Simulation summary

compound; symmetry; case; method; volume per atom [Å3/atom]; experimental value
monoclinic ScLuF6 (scandium lutetium fluoride); P2/m, #10; -; LAK; 12.8; -
orthorhombic NbMoO5 (niobium molybdenum oxide); Amm2, #38; -0.5% [001] uniaxial strain; PBE; 13.8; -
TaNb2V2N5; R3m; at 4 GPa; PBE; 9.9; -
trigonal Al3As2P; P3m1, #156; -; LDA; 21.6; -
monoclinic TiWO5 (titanium tungsten oxide); Pm, #6; (001)-plane biaxial strain: +2%; PBEsol; 12.2; -
ScGa2AlO6; P4/mmm; at 3 GPa; MACE-MPA-0 (machine-learned potential); 11.8; -
NbMoS3Se; P3m1; at 3 GPa; r²SCAN+D3(BJ); 18.3; -
rhombohedral ordered Mg2Si0.5Ge0.5; R-3m, #166; (0001)-plane biaxial strain: +1.6%; PET-MAD-S 1.6 (machine-learned potential); 21.8; -
MgZn3O4; P3m1; -3% uniaxial strain along [0001]; rigid-ion Morse (force field); 11.6; -
cubic perovskite CaMoO3; -; 12 GPa; PET-OMAD-S (machine-learned potential); 11.4; CaMoO3 (Pnma) at ambient pressure: volume 11.84 Å³/atom (diffraction)
orthorhombic BaSnHf2O6 (barium tin hafnium oxide); Pmm2, #25; (001)-plane biaxial strain: +0.8%; PBEsol; 14.3; -
rhombohedral AsIn4P2Sb; R3m, #160; -; r2SCAN; 28.7; -
monoclinic ZrNb3Si4 (zirconium niobium silicide); Pm, #6; 2 GPa; SevenNet-0 (machine-learned potential); 15.9; -
orthorhombic La3Ni4Si4 (lanthanum nickel silicide); Immm, #71; -; PBE; 18.5; -
orthorhombic GaAl2Sb3 (gallium aluminum antimonide); Imm2, #44; +2% [010] uniaxial strain; MACE-MPA-0 (machine-learned potential); 30.1; -
GaAl4As5; R3m; -; PET-OMat-S (machine-learned potential); 23.6; -